Al3Li5O10V2 [C2/m, #12] by r2SCAN+U -> cell volume per atom 8.3 Å^3/atom
Tl2MgHfS4 [C2/c] by r2SCAN+rVV10 -> density 6.74 g/cm³, energy above the convex hull of competing phases 13 meV/atom, cohesive energy (E_coh) 4.48 eV atom⁻¹
Cr2CsF6 [Imma, #74] by r2SCAN+rVV10 -> current spin polarization P (maximized over direction) 0.0 %, largest altermagnetic band splitting 0.00 eV, avg. altermagnetic splitting ΔE_avg 0.000 eV, stabilization energy of the best altermagnetic state over the best non-altermagnetic state -23.3 meV per magnetic atom
Be2K2MnS4 [I222, #23] by DFT (r2SCAN) -> calculated minimum direct band gap 2.68 eV
Ag2CO3 (disilver carbonate) [P2_1/m, #11] by r2SCAN+rVV10 -> incompressibility 75 GPa
OsTa2 [P-3m1, #164] by DFT-PBE -> E_form -0.30 eV atom⁻¹
Ca2Fe3NiAs4 [Ibam] by DFT (r2SCAN) -> net magnetic moment μ 0.00 μB per atom
KFeO2 (potassium monoferrite) [Ima2, #46] by BEEF-vdW -> largest atomic magnetic moment 3.30 Bohr magnetons, magnetization 0.00 T, energy by which FM order is favored over the best competing order -563 meV per magnetic atom; vs expt.: KFeO2 (Pbca): ordered moment 3.91 μB (for Fe)
IrBS3 [C2/m] by DFT (r2SCAN) -> net magnetic moment μ 0.00 μB per atom
Cs2O2Pb [P-1, #2] by r2SCAN+rVV10 -> E_form -1.43 eV atom⁻¹
CuF4K [Immm, #71] by DFT (r2SCAN) -> density 3.19 g/cm³, cohesive energy (E_coh) 3.56 eV atom⁻¹
MnVO4 [Imma] by r2SCAN+U -> cell volume per atom 11.2 Å^3/atom
T2-phase sodium metaniobate by DFT (r2SCAN) -> net magnetic moment μ 0.00 μB per atom
BaCd2Eu [Fm-3m, #225] by DFT (r2SCAN) -> calculated electronic band gap 0.00 eV
AgTe5TlZn3 [P1, #1] by r2SCAN+rVV10 -> E_form -0.35 eV atom⁻¹
CuGd2RbS4 [Cmcm, #63] by r2SCAN+rVV10 -> cell volume per atom 23.6 Å^3/atom; vs expt.: volume 23.69 Å³/atom (153 K, diffraction)